DFT results

Ba2GeSe4 (P21/m, No. 11) was studied in r2SCAN, where its volume equals 31.6 Å³ per atom. Measurements on it find a volume of 30.72 Å³/atom (diffraction).
Sb2Se2Te (R3m, No. 160) (ε_[1-100] = -2.4%, uniaxial) was studied in SevenNet-l3i5+D3(BJ) (machine-learned potential) (remark: without LO-TO splitting), where its highest zone-center phonon equals 194 cm⁻¹.
MgK2ZnH6 (Fm-3m) was studied in HSE06, where its highest zone-centre vibration of the computed cell equals 1384 cm⁻¹.
Cs2GaF5 (P4/mmm, No. 123) was studied in r2SCAN+SOC, where its hole mass (harmonic mean over directions) equals 4.764 m_e.
ScYAlN3 (P-3m1, No. 164) was studied in MS0 (remark: doubtful: it includes the strain energy of another functional's geometry), where its formation energy equals -1.59 eV per atom.
MgTiFe4 (F-43m, No. 216) was studied in PBEsol (remark: doubtful), where its lowest optical phonon at the zone centre (negative if imaginary) equals 198.5 cm⁻¹.
Within r2SCAN, Ta2TiMo3 (P4/mmm, No. 123) is found to have a resistivity from phonons at 300 K (in the basal plane) of 13.82 μΩ cm, a resistivity from phonons at 300 K (along c) of 16.05 μΩ cm, an electron-phonon coupling constant λ of 0.763 and an electrons' mean free path at 300 K of 4.646 nm.
HfRuI6 (P-31m, No. 162) was studied in PBEsol+DMFT, where its largest lasting moment of a d shell in the paramagnet equals 0.035 μB and its largest instantaneous moment of a d shell equals 1.202 μB.